MACE-MPA-0 (machine-learned potential) run on BaHfPd₂Sb₂ [P-3m1, no. 164] finished: bulk modulus K = 61 GPa
PBEsol run on V₃Pt₅ [Cmmm, no. 65] finished: bulk modulus K = 270 GPa
r2SCAN run on BaZrO₃ [R-3, no. 148], on the lattice of SrZrO3 finished: bulk modulus K = 131 GPa
PET-OMat-S (machine-learned potential) run on MnCo₄Al₂Ga [Pmmm, no. 47] finished: bulk modulus K = 172 GPa
PET-OMat-S (machine-learned potential) run on MgHg4S3Te2 [R3m] finished: bulk modulus K = 40 GPa
PET-OMAD-S (machine-learned potential) run on MgH₂ [Fm-3m, no. 225] finished: bulk modulus K = 60 GPa [measured: MgH2 (P42/mnm): bulk modulus = 43 GPa (give or take 2, at room temperature)]
MACE-MPA-0 (machine-learned potential) run on MnFe2B4 [Immm] finished: bulk modulus K = 251 GPa
MACE-MPA-0 (machine-learned potential) run on Cs2CdPbO4 [P1] finished: bulk modulus K = 65 GPa
PET-OMat-S (machine-learned potential) run on Ni₂TaAl [P4/mmm, no. 123] finished: bulk modulus K = 180 GPa
SevenNet-0 (machine-learned potential) run on Mo₈Ru [I4/mmm, no. 139] finished: bulk modulus K = 257 GPa
PBEsol run on CsNaPo [P4/nmm, no. 129] finished: bulk modulus K = 15 GPa
MACE-MPA-0 (machine-learned potential) run on DyRbSe₂ [R-3m, no. 166] finished: bulk modulus K = 35 GPa
MACE-MPA-0 (machine-learned potential) run on NbCo₃Ni₂ [P4/mmm, no. 123] finished: bulk modulus K = 202 GPa
rVV10 run on TaWSn2S8 [P3m1], on the lattice of TaWV2S8 finished: bulk modulus K = 80 GPa
MACE-MPA-0 (machine-learned potential) run on Sc₂O₂Se [Immm, no. 71] finished: bulk modulus K = 90 GPa
EAM (force field) run on PdCo₄ [C2/m, no. 12] finished: bulk modulus K = 174 GPa
r2SCAN run on CN [Pnnm] finished: bulk modulus K = 360 GPa [measured: bulk modulus = 365 GPa (single crystal, single-crystal XRD on decompression)]
PET-OMat-S (machine-learned potential) run on ZrPtNi₃Pd [Cm, no. 8], Cm order with 42% unlike pairs finished: bulk modulus K = 189 GPa
optPBE-vdW run on Be₄OsGe [F-43m, no. 216] finished: bulk modulus K = 170 GPa
PBEsol run on NbW2 [Fd-3m] finished: bulk modulus K = 261 GPa
r2SCAN+rVV10 run on Mo₃Se₄ [R-3m, no. 166] (remark: not the ground state) finished: bulk modulus K = 55 GPa
MACE-MPA-0 (machine-learned potential) run on K₂Se₅ [C2/m, no. 12] finished: bulk modulus K = 17 GPa
PET-OMat-S (machine-learned potential) run on VNi3Se4 [Ima2] finished: bulk modulus K = 39 GPa
PBEsol run on Cd₂Pd₆B [Fm-3m, no. 225] finished: bulk modulus K = 171 GPa